Simulation summary

La2Pd2PBiO2 (P4mm, tetragonal), under 2.5 GPa
functional: r²SCAN
cell parameter a: 4.218 Å
lattice constant c: 8.625 Å
density: 8.254 g/cc
mean distance to the closest neighbouring atom: 2.422 Å
shortest La nearest-neighbour distance: 2.371 Å
first-shell La bond distance (max.): 2.424 Å

Na2BaS2 (P-3m1)
functional: r²SCAN
cell parameter a: 4.571 Å
lattice constant c: 7.450 Å
density: 3.047 g/cc
mean distance to the closest neighbouring atom: 2.891 Å

SC16 GaAs
functional: r²SCAN
cell parameter a: 6.961 Å
density: 5.696 g/cc
mean distance to the closest neighbouring atom: 2.413 Å
shortest Ga nearest-neighbour distance: 2.413 Å
first-shell Ga bond distance (max.): 2.512 Å
expt.: GaAs (cubic, F-43m): density = 5.31 g/cm³ (298 K)

CaY3 (P-6m2)
functional: r²SCAN
cell parameter a: 3.686 Å
lattice constant c: 12.03 Å
density: 3.598 g/cc
mean distance to the closest neighbouring atom: 3.568 Å

NbPd2 (Fmmm, orthorhombic)
functional: r²SCAN
cell parameter a: 4.760 Å
lattice parameter b: 4.761 Å
lattice constant c: 8.421 Å
density: 10.64 g/cc
mean distance to the closest neighbouring atom: 2.749 Å
mean Nb–neighbor distance (10 nearest neighbors): 2.766 Å

In4As3Bi (P-43m, cubic)
functional: r²SCAN
cell parameter a: 6.272 Å
density: 6.010 g/cc
mean distance to the closest neighbouring atom: 2.698 Å

InGa4Sb5 (R3m), -1.2% biaxial strain in the (0001) plane
functional: r²SCAN
cell parameter a: 4.343 Å
lattice constant c: 54.24 Å
density: 5.636 g/cc
mean distance to the closest neighbouring atom: 2.663 Å
shortest Ga nearest-neighbour distance: 2.644 Å
first-shell Ga bond distance (max.): 2.659 Å

HfZr2TiO8 (Pm, monoclinic), +1% (001) biaxial strain
functional: r²SCAN
cell parameter a: 6.421 Å
lattice parameter b: 3.998 Å
lattice constant c: 9.338 Å
density: 3.718 g/cc
mean distance to the closest neighbouring atom: 1.940 Å
shortest O nearest-neighbour distance: 1.802 Å

IrGa2 (P-62m, hexagonal)
functional: PBEsol
cell parameter a: 7.090 Å
lattice constant c: 3.036 Å
density: 12.50 g/cc
mean distance to the closest neighbouring atom: 2.579 Å

Mg3BN3 (P4/mmm, tetragonal), +2% (001) biaxial strain
functional: r²SCAN
cell parameter a: 3.139 Å
lattice constant c: 7.790 Å
density: 2.721 g/cc
mean distance to the closest neighbouring atom: 1.750 Å
shortest B nearest-neighbour distance: 1.342 Å
first-shell B bond distance (max.): 1.342 Å
expt.: Mg3BN3 (hexagonal, Mg3BN3(I), low-pressure phase, P63/mmc): density = 2.4 g/cm³ (calculated from lattice parameters)

Pb2H2O2ClBr (P3m1, trigonal)
functional: r²SCAN
cell parameter a: 4.196 Å
lattice constant c: 10.25 Å
density: 5.991 g/cc
mean distance to the closest neighbouring atom: 1.818 Å

Na2BrCl (Cmmm)
functional: r²SCAN
remark: doubtful: two programs disagree under PBEsol
cell parameter a: 10.44 Å
lattice parameter b: 10.97 Å
lattice constant c: 4.660 Å

In4AlPAs4 (Imm2, orthorhombic), under 4.5 GPa
functional: HSE06
cell parameter a: 4.140 Å
lattice parameter b: 4.140 Å
lattice constant c: 29.30 Å
density: 5.402 g/cc
mean distance to the closest neighbouring atom: 2.516 Å
shortest In nearest-neighbour distance: 2.516 Å

ZrSnPt3Se10 (P3m1, trigonal), under 3 GPa
functional: r2SCAN+D3(BJ)
cell parameter a: 3.732 Å
lattice constant c: 26.50 Å
density: 8.235 g/cc
mean distance to the closest neighbouring atom: 2.571 Å
shortest Sn nearest-neighbour distance: 2.672 Å
first-shell Sn bond distance (max.): 2.683 Å

HfTiMoPd (P4mm, tetragonal)
functional: r²SCAN
cell parameter a: 3.249 Å
lattice constant c: 6.395 Å
density: 10.55 g/cc
mean distance to the closest neighbouring atom: 2.764 Å

FePS (P21/c)
functional: r²SCAN
cell parameter a: 5.499 Å
lattice parameter b: 5.489 Å
lattice constant c: 5.543 Å
density: 5.058 g/cc
mean distance to the closest neighbouring atom: 2.192 Å
conventional unit-cell parameter β: 111.1 °
expt.: density = 4.84 g/cm³ (arsenopyrite type, 298 K, X-ray density)

Ta3Sn (P4/mmm, tetragonal)
functional: PBEsol
cell parameter a: 4.429 Å
lattice constant c: 3.705 Å
density: 15.11 g/cc
mean distance to the closest neighbouring atom: 2.887 Å

Ba2AlNbO6 (Fm-3m)
functional: r²SCAN
cell parameter a: 7.976 Å
density: 6.422 g/cc
mean distance to the closest neighbouring atom: 2.148 Å
shortest Al nearest-neighbour distance: 1.975 Å
first-shell Al bond distance (max.): 1.975 Å

AlB3N4 (P-4m2, tetragonal), +2.4% (001) biaxial strain
functional: r²SCAN
cell parameter a: 2.735 Å
lattice constant c: 7.668 Å
density: 3.343 g/cc
mean distance to the closest neighbouring atom: 1.647 Å
shortest Al nearest-neighbour distance: 1.824 Å
first-shell Al bond distance (max.): 1.824 Å

Cu2CrInO4 (C2/m)
functional: PBEsol
remark: not the ground state
cell parameter a: 5.419 Å
lattice parameter b: 3.140 Å
lattice constant c: 11.41 Å
density: 6.124 g/cc
mean distance to the closest neighbouring atom: 1.884 Å
conventional unit-cell parameter β: 90.12 °

BaLaO2Cl (P4mm, tetragonal)
functional: r²SCAN
cell parameter a: 4.360 Å
lattice constant c: 6.758 Å
density: 4.444 g/cc
mean distance to the closest neighbouring atom: 2.513 Å

Rb2BaThSe4 (P2/m, monoclinic)
functional: r²SCAN
cell parameter a: 8.007 Å
lattice parameter b: 4.521 Å
lattice constant c: 8.351 Å
density: 4.949 g/cc
mean distance to the closest neighbouring atom: 3.117 Å
conventional unit-cell parameter β: 108.1 °

Sc4Zr (I4/m, tetragonal)
functional: r²SCAN
cell parameter a: 7.296 Å
lattice constant c: 4.584 Å
density: 3.689 g/cc
mean distance to the closest neighbouring atom: 3.207 Å

scheelite-type LaAsO4
functional: r²SCAN
cell parameter a: 5.190 Å
lattice constant c: 11.88 Å
density: 5.767 g/cc
mean distance to the closest neighbouring atom: 1.831 Å
expt.: a = 5.169 Å (X-ray diffraction)